Simulation summary

| formula | symmetry | system | functional | remark | result | measured |
|---|---|---|---|---|---|---|
| CsCl-type CuTi | - | - | PBEsol | - | density 6.577 g/cm³; mean distance to the nearest neighbour 2.634 Å; lattice constant a 3.041 Å; mean distance from the Ti site to its 8 nearest neighbours 2.634 Å | CuTi (amorphous): density = 6.25 g/cm³ |
| Hf2RuPt | #47 | - | SevenNet-0 (machine-learned potential) | doubtful: it relaxed to a cell whose proportions differ from the given one's by over 8% | bulk modulus 193 GPa | - |
| CrRu3 | #221 | +2.4% uniaxial strain along [001], other dimensions held | HSE06 | - | computed band gap 0.0 eV | - |
| Al4P3Bi | #121 | on the lattice of Ga4P3Bi | GFN1-xTB (tight binding) | - | bulk modulus 47 GPa | - |
| δ-Pd2Al3 | #164 | - | LDA | - | density of states within about 0.2 eV of the Fermi level 0.232 states/eV per atom | - |
| NiAg8In5 | Amm2 | - | r2SCAN | - | longest distance from Ni to its first shell of neighbours 3.110 Å | - |
| AgF2 | Cmce | +1.5% biaxial strain in the (010) plane, other dimensions held | r2SCAN | - | density of states within about 0.2 eV of the Fermi level 0.518 states/eV per atom | - |
| Ga4As3Bi | P-43m | +4.5% shear strain between [001] and [110] | PBEsol | - | mean distance to the nearest neighbour 2.501 Å | - |
| Mg2GeO4 | Fd-3m | at 10 GPa | PBEsol | - | hole mass (harmonic mean over directions) 0.903 m_e | - |
| Y2OsPt3Si4 | #115 | - | SevenNet-l3i5 (machine-learned potential) | - | elastic constant C44 41.38 GPa; Poisson's ratio (Hill average) 0.383; longitudinal speed of sound in a polycrystal 4.678 km/s; transverse speed of sound in a polycrystal 2.039 km/s; elastic Debye temperature 265.5 K | - |
| Ag3RhCo6 | #156 | - | PBEsol | - | density 10.15 g/cm³; mean distance to the nearest neighbour 2.503 Å; lattice constant a 2.628 Å; lattice constant c 21.36 Å; mean distance from the Ag site to its 12 nearest neighbours 2.688 Å | - |
| Ca2UP2O10 | #12 | - | r²SCAN+D3(BJ) | - | volume 13 Å³/atom | - |
| Mg4RuAg3 | #123 | - | PBEsol | - | density of states within about 0.2 eV of the Fermi level 0.569 states/eV per atom; shear modulus (Hill average) 33.12 GPa; Young's modulus (Hill average) 87.69 GPa; elastic constant C11 99.87 GPa; elastic constant C12 82.24 GPa; elastic constant C13 69.41 GPa | - |
| C10H8N6 | #4 | - | PET-OMat-S+D3(BJ) (machine-learned potential) | doubtful: it relaxed to a cell whose proportions differ from the given one's by over 8% | volume 11 Å³/atom | volume = 9.85 Å³/atom (296 K, diffraction) |
| CaCdZnSi2 | #119 | - | HISS | - | volume 20 Å³/atom | - |
| SeO2 | P212121 | at 1 GPa | v2-sregTM | - | computed band gap 3.7 eV | - |